Q: What does r2SCAN give for Mg2GeO4 in Imma?
A: The bulk modulus B is 163 GPa.
When Mg2GeO4 (Pnma) is measured, the bulk modulus is 124.6 GPa (powder, synchrotron XRD in a diamond-anvil cell).

Task: estimate the r2SCAN result for CaIrGeSi₂ in I4mm.
Answer: total DOS at the Fermi energy calculated with SOC 0.36 per eV per atom

Q: What does r2SCAN give for MnGaPa2O8 in C2/m?
A: The cell volume per atom is 12.9 Å^3/atom.

Q: What does r2SCAN give for CuAu2GeSe4 in I-4?
A: The Fermi-level density of states is 0.62 per eV per atom.

Q: What does r2SCAN give for LiTmNiSn in F4̄3m (remark: 4f levels left out)?
A: The E_hull is 0.0 meV atom⁻¹, the calculated density is 8.76 g/cm^3 and the formation enthalpy with spin-orbit coupling is -0.625 eV/atom.

Q: What does r2SCAN give for Sr₃Ga₄ in Immm?
A: The dip position in the reflection spectrum is 490 nm and the R at the reflectance dip is 40 %.

Task: estimate the r2SCAN+rVV10 result for C₂H₆MnO₆P₂ in P1̄.
Answer: paramagnetic Curie temperature θp -3.0 K

Q: What does r2SCAN give for Ca₃Pt₆Al₂ in Im3̄m?
A: The heat of formation is -1.06 eV/atom.